formula; space group; system; measured; functional; remark; result
Al₆WTi; No. 123; neutral antisite tungsten on the titanium sublattice (WTi), 32-atom cell, chemical potentials of the pure elements; -; DFT (PBE); -; formation energy 1.1 eV
ZnMg₂Si₂GeP₆; No. 8; -; -; r2SCAN meta-GGA; -; "average distance d_avg from Mg to the 4 nearest atoms 2.457 Å; average distance d_avg from Zn to the 4 nearest atoms 2.333 Å"
HfTiO4; P21212; -; HfTiO4 (orthorhombic alpha-PbO2 type, disordered, Pbcn): formation enthalpy = -2034 kJ/mol, or -3.513 eV/atom (powder, 298 K, oxide-melt solution calorimetry with tabulated oxide enthalpies); TPSS; doubtful: it includes the strain energy of another functional's geometry; formation energy from the elements -3.3 eV/atom
V₂MgO₆; No. 12; neutral vacancy on the oxygen sublattice (v_O) (3-fold site), supercell size: 27 atoms; -; DFT (PBE); -; total spin magnetic moment of the cell 2 μB
Al₄CuAu; No. 97; neutral antisite copper on the gold sublattice (CuAu), supercell size: 24 atoms; -; DFT (PBEsol); -; "mean outward displacement of first-shell atoms from the defect site -0.075 Å; largest atomic shift in the host crystal 0.079 Å"
HfZrN2; I41/amd; (101) surface, 8.1 Å film; -; DFT (PBE); -; WF 2.5 eV
AlN; -; two-dimensional crystal; -; revPBE; -; electron affinity (EA) 2.2 eV
Ga3Al4PAs6; Cm; neutral As-on-Al antisite (site 1 of 4), 42-atom cell; -; BLYP; -; "total spin magnetic moment of the cell 0.043 μB; largest atomic spin magnetic moment 0.008 μB"
Bi₄Sb₂Te₅Se; No. 156; -; -; PBE+D3(BJ); -; "cell length a 4.341 Å; c-axis length 23.45 Å"
Cd₃Mg₃S₅Se; No. 156; neutral vacancy on the magnesium sublattice (VMg) (next to 1 S and 3 Se), 36-atom cell, chemical potentials of the pure elements; -; MACE-MPA-0+D3(BJ) (machine-learned potential); -; formation energy 4.7 eV
AlSr₃As₃; No. 64; silicon-for-aluminum substitution (SiAl), 1 in every 4 substituted; -; r2SCAN meta-GGA; -; "cell length a 19.23 Å; b 6.576 Å; c-axis length 12.72 Å; average nearest-neighbor distance at the 4-coordinate dopant site 2.443 Å; volumetric strain based on volume per atom -0.454 %"
(11-20) Mg₂AsCl surface; No. 160; film 6.5 angstroms in thickness; -; LAK; doubtful: it includes the strain energy of another functional's geometry; γ_surf 0.3 J/m2
(100) MnCuAs surface; No. 129; film 8.9 angstroms in thickness; -; DFT (PBEsol); not the ground state; "DOS near E_F (about ±0.2 eV) 0.632 states/eV per atom; spin polarisation in the vicinity of the Fermi level -9.34 %; largest atomic spin magnetic moment 3.130 μB"
MgZn2Te3; P3m1; -; -; AM05; -; "calculated largest E_g near the Fermi energy 1.319 eV; calculated HOMO-LUMO gap 1.319 eV"
H₂CrO₂; No. 36; two-dimensional crystal, 1-layer slab; -; LDA+U; not the ground state; largest atomic spin magnetic moment 3.716 μB
Al₃In₃SbP₂As₃; No. 157; -; -; optB86b-vdW; -; V/N 26 A^3/atom
cubic NbC; -; -; -; optB88-vdW; -; DOS near E_F (about ±0.4 eV) 0.387 states/eV per atom
(010) brookite TiO₂ surface; No. 61; film 9.2 angstroms in thickness; TiO2 (brookite, Pbca): mean surface energy = 1 J/m² (calorimetry); DFT-LDA; doubtful: it includes the strain energy of another functional's geometry; γ_surf 1.3 J/m2
(110) ScNaCs₂F₆ surface; No. 225; film 12.1 angstroms in thickness; -; DFT (PBE); doubtful: it includes the strain energy of another functional's geometry; γ_surf 0.4 J/m2
Sc₂Sr₂BaS₆; No. 107; -; -; DFT (PBE); doubtful: it includes the strain energy of another functional's geometry; ΔH_mix relative to Ba₃Sc₂S₆ (Fmmm) and Sr₃Sc₂S₆ (Fmmm) -3.559 meV/atom
WTe2; Pmn21; sheet, 3 layers; WTe2 (Pmn21): work function = 4.9 eV ((001) face, laser ARPES); PBE+D3(BJ); doubtful: the result may have an error that comes from the set-up or the analysis; WF 4.4 eV
CdNb₃; No. 223; -; -; DFT (PBEsol); -; calculated band gap 0.0 eV
Se; No. 152; -; band gap = 1.74 eV (hexagonal, 300 K); revPBE+D3; -; "calculated largest E_g near the Fermi energy 0.478 eV; calculated HOMO-LUMO gap 0.478 eV"
Co₃Ru₃Nb₂; No. 115; -; -; WC; -; DOS near E_F (about ±0.4 eV) 1.073 states/eV per atom
Sn₂TiS₄Se₂; No. 8; two-dimensional crystal, 1-layer slab; -; PBE+D3(BJ); -; "mean NN distance 2.523 Å; thickness d from the bottommost to the topmost atom 3.130 Å; cell length a 3.632 Å; b 18.97 Å"
Ti₂CaSrO₆; No. 121; lanthanum-for-calcium substitution (LaCa), 1 in every 4 substituted; -; DFT (PBE); -; "cell length a 5.500 Å; c-axis length 7.894 Å; average nearest-neighbor distance at the 8-coordinate dopant site 2.605 Å; volumetric strain based on volume per atom 1.103 %"
cubic double perovskite WZnBa₂O₆; -; neutral vacancy on the zinc sublattice (VZn), supercell size: 40 atoms; -; r2SCAN meta-GGA; doubtful: two programs disagree under PBEsol; total spin magnetic moment of the cell 2.001 μB
rock-salt NaBr; Fm-3m; (001) surface, 6.0 Å film; bulk NaBr (Fm-3m): band gap = 7.1 eV; LDA+SOC; -; calculated band gap 3.9 eV
Bi₃Th₅; No. 193; -; -; DFT-LDA; -; DOS near E_F (about ±0.4 eV) 1.240 states/eV per atom
ZrHfSe₄; No. 12; two-dimensional crystal, thickness of 2 layers; -; DFT (PBEsol); -; VBM depth below vacuum 5.5 eV
MoSrBaO₄; No. 107; -; -; PBEsol+U; -; DOS near E_F (about ±0.4 eV) 0.379 states/eV per atom
HfZr4O10; I4/m; neutral O vacancy (next to 4 Zr), 45-atom cell; -; r2SCAN meta-GGA; -; "total spin magnetic moment of the cell 2 μB; largest atomic spin magnetic moment 0.122 μB"